Simulation summary

According to DFT-r2SCAN, CrFeCN (P3m1) has a DOS within ~0.2 eV of EF of 0.802 states/eV per atom, a mean carrier speed at the Fermi energy of 3.222 10⁵ m/s, a spin polarization around the Fermi energy of 11.72 % and a maximum local spin moment of 2.081 μ_B.
According to GW (G0W0@PBE), wurtzite InP has a calculated direct gap Eg,dir of 0.963 eV. In experiments on InP (P63mc), the band gap is 1.42 eV (nanostructure, 300 K, photoluminescence).
According to PET-OMAD-S (machine-learned potential), Sn₂Ge₃SiN₈ (Cm) (+2.4% strain applied along the [001] axis) has a ΔE vs. the undeformed cell of 6.456 meV/atom and a σ (uniaxial, tension positive) of 7.963 GPa.
At the DFT-PBE level, CuInAl (Amm2) (+0.5% strain applied along the [100] axis) shows a volume of 17.7 Å³/atom.
According to GW (G0W0@PBE), GaS (P-6m2) (+1.5% biaxial strain in the (0001) plane) has a calculated E_gap of 2.18 eV. When unstrained GaS (beta polytype, hexagonal, P63/mmc) is measured, the band gap is 2.59 eV (77 K).
According to PET-MAD-S 1.6 (machine-learned potential), Mo₃Ag (P2/m) has a lowest zone-center optical phonon frequency (negative if imaginary) of 98.71 cm⁻¹.
According to LAK, BaPbSn₂O₆ (Amm2) (remark: doubtful: it includes the strain energy of another functional's geometry) has an E_form of -2.10 eV/atom.
At the DFT-r2SCAN level, Pb₂ZrSnS₆ (Cm) shows a mean S-site bond distance (CN = 2) of 2.632 angstrom.
According to DFT-r2SCAN, In₃GaTeSe₃ (P3m1) (+2% strain applied along the [0001] axis) has a hole conductivity effective mass (directional harmonic mean) of 0.229 m_0.
At the DFT-HSE06 level, Hg3Zn3S5Se (P3m1) shows a calculated E_gap of 0.60 eV.
At the DFT-PBEsol level, PdPtGeSi (Pm) ((001) biaxial strain, ε∥ = +1.5%, ε⊥ = 0) shows a mean nearest-neighbor separation of 2.473 angstrom, a min. Si–1NN distance of 2.416 angstrom and a longest Si bond length in the first coordination shell of 2.971 angstrom.
According to WC, InAlSb₂ (P4̄m2) (external pressure of 2 GPa) has a calculated E_gap of 0.61 eV.
According to optB86b-vdW, Mo₃ReS₅Se₃ (Pm) (remark: doubtful: it includes the strain energy of another functional's geometry) has an E_form of -0.76 eV/atom.
According to MACE-MPA-0 (machine-learned potential), Si₄GeCSn₂ (Cm) (biaxial ε∥ = +0.75%, (001) plane) has a ΔE vs. the undeformed cell of 0.904 meV/atom and a mean biaxial stress (tension positive) of 0.901 GPa.
At the PBE0@PBE level, Cs₂Pb₂Br₃I₃ (Cmmm) ((010) biaxial strain, ε∥ = +1.5%, ε⊥ = 0) shows a calculated E_gap of 2.65 eV. In the lab, Cs2Pb2Br3I3 (alloy, Pnma) shows a band gap of 2.17 eV (film, 295 K, optical absorption).
According to DFT-PBEsol, Cs₂MoNaF₆ (Fm3̄m) (biaxial ε∥ = +1.2%, (111) plane) has a net magnetization of 0.30 μB per atom.
According to DFT-r2SCAN, Ca₂TiMnO₆ (P4/mmm) (remark: not the ground state; doubtful) has a DOS within ~0.2 eV of EF of 0.045 states/eV per atom and a spin polarization around the Fermi energy of -27.99 %.
At the DFT-PBE level, L12 MgAg₃ shows a volume of 18.0 Å³/atom. Experimentally, it has a volume of 17.34 Å³/atom (diffraction).
According to PET-MAD-S 1.6 (machine-learned potential), beta-Ti (remark: doubtful: the cell is unstable against strain in DFT) has a C11 of 64.87 GPa, a C12 of 110.2 GPa and a C44 of 36.15 GPa.
According to DFT-PBEsol, Zr₂SiGeO₈ (I4̄) has an E_form of -2.95 eV/atom.
At the PET-OMAD-S (machine-learned potential) level, SnCd₃Se₂Te₂ (C2/m) ((001) biaxial strain, ε∥ = +2%, ε⊥ = 0) shows a ΔE vs. the undeformed cell of 7.402 meV/atom and a mean biaxial stress (tension positive) of 2.167 GPa.
According to DFT-PBEsol, SiSn (R3m) (biaxial ε∥ = -3%, (0001) plane) has a lattice strain perpendicular to the (0001) planes of 1.446 %.
At the DFT-PBEsol level, ZnHgS₂ (P4̄m2) (+0.75% strain applied along the [100] axis) shows a lowest zone-center optical phonon frequency (negative if imaginary) of 42.45 cm⁻¹.
At the DFT-PBEsol level, CaPt₂ (Fd3̄m) (in the CaAl₂ lattice) shows a Voigt-Reuss-Hill Poisson ratio ν_VRH of 0.277, a longitudinal wave velocity of the polycrystalline aggregate of 3.300 km/s, an isotropic aggregate VS of 1.833 km/s and a ΘD (elastic) of 220.6 K.